[r2SCAN] orthorhombic CuFeSeS [Pna21, no. 33]: calculated least direct gap = 0.52 eV
[HSE06] monoclinic NaLu2NF4 [C2/c, no. 15]: calculated least direct gap = 3.05 eV
[HSE06] trigonal Lu3H3Te2Se [P3m1, no. 156]: calculated least direct gap = 2.44 eV
[r2SCAN] orthorhombic PbCuO2 [Imma, no. 74]: calculated least direct gap = 1.17 eV
[HSE06] monoclinic Y2NBr3 [C2/m, no. 12]: calculated least direct gap = 3.24 eV
[HSE06] tetragonal MgInGaTe4 [I-4, no. 82]: calculated least direct gap = 2.27 eV
[HSEsol] CsAgBrCl2 [I4/mmm]: calculated least direct gap = 0.40 eV, density = 4.41 g/cm³, energy above competing phases = 15 meV/atom
[HSE06] Cs2CdPdCl6 [I4/mmm]: calculated least direct gap = 2.26 eV
[r2SCANh] rhombohedral Ra3SeF4 [R-3m, no. 166]: calculated least direct gap = 3.58 eV, density = 6.64 g/cm³, energy above competing phases = 21 meV/atom
[HSE06] orthorhombic lithium hydroxide [Ama2, no. 40]: calculated least direct gap = 6.61 eV
[HSE06] Rb2As2Te [P21]: calculated least direct gap = 1.86 eV, density = 3.95 g/cm³, energy above competing phases = 78 meV/atom
[HSE06] hexagonal RbBeAs [P63/mmc, no. 194]: calculated least direct gap = 1.52 eV
[HSE06] hexagonal Rb2SiI6 [P63mc, no. 186]: calculated least direct gap = 1.07 eV
[r2SCAN] monoclinic FeRh2Se4 [C2/m, no. 12]: calculated least direct gap = 0.30 eV
[HSE06] tetragonal Ba2BiAt [I41/amd, no. 141]: calculated least direct gap = 1.07 eV
[r2SCANh] zinc-blende magnesium sulfide: calculated least direct gap = 4.73 eV, density = 2.07 g/cm³, energy above competing phases = 32 meV/atom [experimental value: MgS (cubic, Fm-3m): density 2.68 g/cm³ (theoretical density)]
[HSEsol] tetragonal Cs2NaAgCl6 [I4/mmm, no. 139]: calculated least direct gap = 1.41 eV, density = 3.49 g/cm³, energy above competing phases = 58 meV/atom
[HSE06] monoclinic RbKP2O6 [C2, no. 5]: calculated least direct gap = 7.19 eV
[HSE06] orthorhombic AlSCl [Pmn21, no. 31]: calculated least direct gap = 4.92 eV
[r2SCAN] monoclinic LiCr3O8 [C2/m, no. 12]: calculated least direct gap = 1.55 eV
[HSE06] valentinite (antimony trioxide): calculated least direct gap = 2.91 eV, calculated band gap with spin-orbit coupling = 2.90 eV [experimental value: band gap 3.32 eV (powder, UV-Vis diffuse reflectance), optical gap 3.3 eV (orthorhombic)]
[r2SCAN] LiScSi [F-43m]: calculated least direct gap = 0.98 eV
[r2SCAN+U] cubic CdMn3O4 [P-43m, no. 215]: calculated least direct gap = 0.50 eV
[HSE06] MnFe2Se4 [I-42m]: calculated least direct gap = 1.67 eV
[HSE06] BaSr2SnSe4 [P4/mmm]: calculated least direct gap = 1.06 eV
[HSE06] monoclinic barium sulfite [P21/m, no. 11]: calculated least direct gap = 5.90 eV, density = 4.36 g/cm³, energy above competing phases = 92 meV/atom [experimental value: density 4.44 g/cm³]
[HSE06] rhombohedral La2Al3I12Br3 [R32, no. 155]: calculated least direct gap = 4.28 eV
[HSE06] HgF2 [Fm-3m]: calculated least direct gap = 2.90 eV
[HSE06] RaPbBr4 [R-3m]: calculated least direct gap = 4.71 eV
[r2SCANh] monoclinic BaPb2TeO6 [C2/m, no. 12]: calculated least direct gap = 3.38 eV, density = 7.89 g/cm³, energy above competing phases = 81 meV/atom
[r2SCANh] monoclinic AlSi3P [Cc, no. 9]: calculated least direct gap = 1.86 eV, density = 2.31 g/cm³, energy above competing phases = 220 meV/atom
[HSE06] monoclinic barium bismuthate [C2/m, no. 12]: calculated least direct gap = 2.02 eV, density = 7.97 g/cm³ [experimental value: BaBiO3 (orthorhombic): density 7.88 g/cm³]